Calculated properties

When S2Se2TaW (space group P3m1, no. 156) is calculated with GGA-PBE (remark: doubtful), the density of electronic states g(E) within roughly 0.4 eV on either side of the Fermi level is 0.354 states/eV per atom.
We ran GGA-PBE on the V_N (q = 0) defect in wurtzite gallium(III) nitride (36-site supercell) (remark: doubtful) and found that its cell spin magnetic moment is 0.359 μ_B and its maximum site-projected spin moment is 0.024 μ_B.
We ran r²SCAN on HfNTi (space group Cmmm, no. 65) and found that its cell volume per atom is 13.8 A^3/atom.
We ran GGA-PBEsol on HgZnO2 (space group C2) and found that its volumetric mass density is 8.602 g/cc, its average distance from each atom to its closest neighbor is 2.045 angstrom and its mean interatomic distance between mercury and its 4 nearest neighbouring atoms is 2.267 angstrom.
When a neutral Pt-on-Y antisite in YPtBi (space group F-43m) (24-atom cell) is calculated with r²SCAN, the average outward displacement of the defect's nearest neighbors is -0.086 angstrom and the maximum host-atom displacement is 0.086 angstrom.
We ran B3LYP on the V_P (q = 0) defect in AsPS3 (space group P21/c, no. 14) (40-site supercell) (remark: doubtful) and found that its calculated widest gap in the density of states around EF is 1.483 eV.
We ran GGA-PBE on an IrNiPd2Si2(11-20) slab (space group P3m1, no. 156) (5.9 Å thick film) and found that its density of electronic states g(E) within roughly 0.2 eV on either side of the Fermi level is 0.510 states/eV per atom.
We ran PBE+D3(BJ) on a wurtzite aluminium phosphide(10-10) slab (space group P63mc, no. 186) (16.7 Å thick film) and found that its ionization potential is 5.56 eV.
When C substituting for P in Ga2NP (space group R3m) (1 in 7) is calculated with GGA-PBE, the density of electronic states g(E) within roughly 0.4 eV on either side of the Fermi level is 0.108 states/eV per atom.
We ran mBJ on the Bi_Sn defect in GeO4Sn (space group Pmn21, no. 31) (site fraction 1/4) (remark: doubtful: the moment doesn't fit the electron count, so bands are partly filled on this k-mesh) and found that its cell spin magnetic moment is 0.875 μ_B and its maximum site-projected spin moment is 0.148 μ_B.
We ran GGA-PBE on a neutral Cd vacancy in CdNiO2 (space group R-3m) (32-atom cell, from the pure elements) (remark: doubtful) and found that its formation energy is 0.93 eV.
In the lab, the (100) surface of Ga2O3 (C2/m) shows an electron affinity of 4 eV (single crystal, (100) face, photoemission spectroscopy). We ran PBE0@PBE on a beta-gallium(III) oxide(100) slab (space group C2/m, no. 12) (11.9 Å thick film) and found that its EA is 4.07 eV.
We ran GGA-PBEsol on L21 AlCo2Fe (remark: doubtful) and found that its density of electronic states g(E) within roughly 0.2 eV on either side of the Fermi level is 0.285 states/eV per atom and its spin polarization near EF is 50.77 %.
When an InN2Sc(11-20) slab (space group P3m1, no. 156) (7.1 Å thick film) is calculated with HSE, the calculated bandgap energy is 2.34 eV.
When the (001) surface of rock-salt LuBi (space group Fm-3m) (15.3 Å film) is calculated with GGA-PBEsol, the average distance from each atom to its closest neighbor is 3.025 angstrom, the film thickness measured between the outermost atomic centers is 12.61 angstrom and the minimum distance between any two atoms is 2.965 angstrom.
When the Fe_Si defect in GeMg2N4Si (space group P21, no. 4) (site fraction 1/4) is calculated with GGA-PBEsol (remark: doubtful), the ΔE_sub is 5.03 eV.
We ran r2SCAN+D3(BJ)-ATM on the (010) surface of TiMoAl6 (space group C2/m) (9.5 Å film) and found that its work function Φ is 4.40 eV.
We ran PET-OMAD-S (machine-learned potential) on sodium bismuth fluoride (space group R-3m, no. 166) and found that its cell volume per atom is 15.2 A^3/atom.
When a neutral Sb-on-Ga antisite in GaBSb2 (space group R3m) (28-atom cell, from the pure elements) is calculated with revPBE (remark: doubtful: it includes the strain energy of another functional's geometry), the formation energy is 2.41 eV.
Measurements on Ag0.5Au0.5 (alloy, Fm-3m) find a formation enthalpy of -0.95 kcal/mol (solid solution). When L10 AgAu (space group P4/mmm, no. 123) is calculated with RPBE, the formation energy from the elements is -0.06 eV/atom.
When the Hf_Al defect in Al2BiP (space group R-3m, no. 166) (doped with 3.12% hafnium and biaxially strained by -1.2% in the (0001) plane) is calculated with GGA-PBEsol, the cell length a is 3.646 angstrom, the c is 21.04 angstrom, the avg. dopant–NN distance (3 neighbors) is 2.577 angstrom and the lattice volume change on a per-atom basis is -0.400 %.
We ran GGA-PBEsol on an O4SiSn(100) slab (space group P-421m, no. 113) (4.5 Å thick film) and found that its EA is 5.38 eV.
We ran HSE on the (11-20) surface of BeZn2SSe2 (space group P3m1) (5.7 Å film) and found that its calculated lowest direct bandgap is 3.289 eV.
We ran rev-vdW-DF2 on a sheet of lead(II) bromide (space group Pnma, no. 62) (thickness 1 layer) and found that its calculated bandgap energy is 2.75 eV.
Measurements on Pb4Se4SnTe (alloy, Fm-3m) find a band gap of 0.14 eV (300 K, handbook value). We ran GGA-PBEsol on Pb4Se4SnTe (space group R3m, no. 160) (remark: doubtful: the gap is so narrow that the bands may be crossed or inverted) and found that its calculated lowest direct bandgap is 0.094 eV.
When the (11-20) surface of CdHg2Te3 (space group P3m1) (9.2 Å film) is calculated with DFT-LDA (remark: doubtful: it includes the strain energy of another functional's geometry), the γ_surf is 0.34 J/m².
When CrPSe4 (space group C2/m) is calculated with rev-vdW-DF2, the calculated bandgap energy is 0.00 eV.
When the (110) surface of Mn2CdSi (space group P4/mmm) (5.8 Å film) is calculated with DFT-LDA, the work function Φ is 4.46 eV.
In experiments on Cr (Im-3m), the work function is 4.4 eV (Richardson-Dushman fit, thermionic emission). We ran GGA-PBE on a chromium metal(110) slab (space group Im-3m, no. 229) (4.0 Å thick film) (remark: doubtful) and found that its work function Φ is 3.71 eV.
We ran r2SCANh on the N_O defect (site 6 of 8) in Hf2O8TiZr (space group Pmm2, no. 25) (N doping level: 12.5%) and found that its calculated electronic gap between occupied and empty levels is 1.091 eV, its cell spin magnetic moment is 1 μ_B and its maximum site-projected spin moment is 0.537 μ_B.
We ran PET-OMat-S (machine-learned potential) on AuLa (space group Cmcm, no. 63) and found that its formation energy from the elements is -0.85 eV/atom.
We ran PBE+D3(BJ) on the Sb_Se defect in MoReS3Se (space group P3m1, no. 156) (-3% biaxial strain in the (0001) plane, 1/4 doping) and found that its cell length a is 3.041 angstrom, its c is 12.66 angstrom, its avg. dopant–NN distance (3 neighbors) is 2.813 angstrom and its lattice volume change on a per-atom basis is 0.317 %.